* PdHfSi, (001) surface slab, with a thickness of about 11 Å: DFT-HSE06 theoretical energy band gap 0.0 eV
* Mo3SeS5 (space group Cm), free-standing 2D crystal, 1L nanosheet: vdW-DF-cx theoretical energy band gap 1.7 eV
* ordered LiTa0.5Nb0.5O3 (11-20) surface (space group R-3), slab thickness = 10.3 Å: PBE0@PBE theoretical energy band gap 5.8 eV
* NiGe, (001) surface slab, roughly 12 Å in thickness, outermost Ge sites occupied by Al: DFT-PBE theoretical energy band gap 0.0 eV
* monoclinic InSe: HSE06@PBE theoretical energy band gap 1.1 eV; vs lab value: InSe (phase not stated): band gap = 1.19 eV (single crystal, 293 K)
* ordered GaP0.5Sb0.5 (space group Pmc2_1): DFT-PBE (remark: doubtful: the gap is so narrow that the bands may be crossed or inverted) theoretical energy band gap 0.0 eV
* Mo4Ta (space group Fmmm): DFT-PBE theoretical energy band gap 0.0 eV
* GeTe (space group Ibam): DFT (LDA) theoretical energy band gap 0.0 eV; vs lab value: GeTe (amorphous): optical gap = 0.5 eV (300 K, photon energy where absorption coefficient is 100 cm-1, optical absorption)
* BeCl2 (space group P-3m1), free-standing 2D crystal, thickness of 3 layers: optB88-vdW theoretical energy band gap 5.9 eV
* Sb2S2Te (space group C2/m): DFT-HSE06 theoretical energy band gap 1.1 eV
* SnGeSb4Te8 (space group C2/m): rev-vdW-DF2 (remark: doubtful: the gap is so narrow that the bands may be crossed or inverted) theoretical energy band gap 0.1 eV
* WSi2, (001) film, about 8 Å thick, with Ge for the outermost Si: DFT-PBEsol theoretical energy band gap 0.0 eV
* cubic ZrOS: DFT (LDA) theoretical energy band gap 2.3 eV
* SnSi2Ge3 (11-20) surface (space group P3m1), H-passivated thin film, t = 4.1 Å: DFT-r2SCAN theoretical energy band gap 2.2 eV
* YSeH (11-20) surface (space group P-6m2), slab thickness = 9.5 Å: LAK theoretical energy band gap 2.1 eV
* YSc2AlN4 (space group C2/m): DFT-HSE06 theoretical energy band gap 1.4 eV
* SnGeSi (0 1 0) surface (space group Cm), H-passivated thin film, t = 8.4 Å: DFT-HSE06 theoretical energy band gap 1.8 eV
* Al5Mn2 (space group P4/mbm): DFT-PBEsol theoretical energy band gap 0.0 eV
* Pb3SnSe4 (space group Pm-3m): PBE0 (remark: doubtful: the run may have ended in a false, metastable or unconverged electronic or spin state) theoretical energy band gap 0.0 eV
* ordered K0.5Na1.5Se (space group C2/m): DFT-PBE theoretical energy band gap 1.5 eV
* Bi3SbSeTe5 (space group Cm), free-standing 2D crystal, thickness of 2 layers: r2SCAN+rVV10 theoretical energy band gap 0.8 eV
* ZrCl4 (space group P2/c): HSE06@PBE theoretical energy band gap 5.2 eV
* ordered NiGe0.5Si0.5 (0 1 0) surface (space group P2_1/m), slab thickness = 5.1 Å: DFT-PBE theoretical energy band gap 0.0 eV
* HgSe (space group P3221), (10-10) surface, 4.9 Å film: HSE06@PBE theoretical energy band gap 1.6 eV; vs lab value: bulk HgSe (F-43m): band gap = 0.0 eV (zero-gap material)
* InLuO3 (space group R-3): HSE06@PBE theoretical energy band gap 4.6 eV
* GaCsSe3 (0 1 0) surface (space group P2_1/c), slab thickness = 19.2 Å: vdW-DF-cx theoretical energy band gap 1.9 eV; vs lab value: bulk GaCsSe3 (monoclinic, one-dimensional chains with diselenide units, P21/c): band gap = 2.17 eV (powder, UV/vis diffuse reflectance)
* InRuZrMg (1 1 0) surface (space group P4mm), slab thickness = 6.9 Å: DFT-PBEsol theoretical energy band gap 0.0 eV
* Si (space group Cmcm): DFT (LDA) theoretical energy band gap 0.3 eV; vs lab value: Si (phase not stated): band gap = 1.12 eV (298 K, indirect, bulk)
* 4H-SnS2 (space group P6_3mc), free-standing 2D crystal, thickness of 5 layers: HSE06@PBE theoretical energy band gap 2.0 eV; vs lab value: bulk SnS2 (4-layer polytype, P63mc): band gap = 2.22 eV (optical absorption)
* cinnabar-type CdTe (10-10) surface, slab thickness = 13.3 Å: DFT-PBE theoretical energy band gap 1.0 eV; vs lab value: bulk CdTe (phase not stated): band gap = 1.44 eV (298 K, one of two phases listed, phase not identified)
* Sb2Se3 (space group Pnma), free-standing 2D crystal, thickness of 2 layers: DFT (LDA) theoretical energy band gap 0.7 eV; vs lab value: bulk Sb2Se3 (Pnma): band gap = 1.2 eV (300 K)
* Sn3Mn6MgGe3 (space group P-6m2): DFT (LDA) theoretical energy band gap 0.0 eV